First-principles data

BaBe2O3 (Cmcm) by r²SCAN => density 4.75 g/cm³, decomposition energy (negative if stable) -7 meV atom⁻¹, cohesive energy per atom 5.95 eV per atom
Ag7Zr4O12 (P31m) by r²SCAN => decomposition energy (negative if stable) 83 meV atom⁻¹, total density of states (TDOS) at E_F 0.34 per eV per atom
ZrSi3S8 (P2_1/c) by r2SCAN+rVV10 => enthalpy of formation -1.00 eV per atom
Sr4As2Te (I-42d), neutral tellurium vacancy, Te-rich conditions by r2SCAN+rVV10 => ΔE_f 4.43 eV
Cu5InSi2Se8 (P1) by HSEsol => cell volume per atom 21.2 Å^3/atom
MgZnGeSeBrCl3 (P3m1) by r²SCAN => cell volume per atom 25.4 Å^3/atom
tetragonal Fe2B (I4/mcm), (211) surface by r²SCAN => work function φ 4.71 eV [observed: Fe2B (I4/mcm): work function 3.3 eV]
Li2Sn3Br8 (P-1) by HSEsol => cell volume per atom 30.2 Å^3/atom
Na2SrGeSb2(PO4)6 (C2/c) by r²SCAN => density 3.70 g/cm³, decomposition energy (negative if stable) 4 meV atom⁻¹, cohesive energy per atom 5.09 eV per atom
Li3Ag14GaBr18 (P31m) by DD-RSH-CAM with spin-orbit coupling => computed band gap 2.99 eV
sodium tetrathiotantalate (P-42_1c), (101) slab by r²SCAN => surface energy γ 0.23 J/m2
Ti2CN (I4_1/amd) by r²SCAN => shear modulus μ 213 GPa, Young modulus 510 GPa [observed: Ti2CN (alloy, Fm-3m): Young's modulus 430 GPa (sound velocity)]
CoNiSi2 (P21/m) by GGA-PBEsol => net magnetic moment μ 0.00 μB/atom
Zr4GaSb (P-6m2), (10-10) slab by r²SCAN => surface energy γ 1.62 J/m2
Gd7TaV7O29(BO3) (Cm) by HSE => cell volume per atom 13.4 Å^3/atom
tetragonal dimolybdenum nitride, (100) slab by r²SCAN => surface energy γ 2.02 J/m2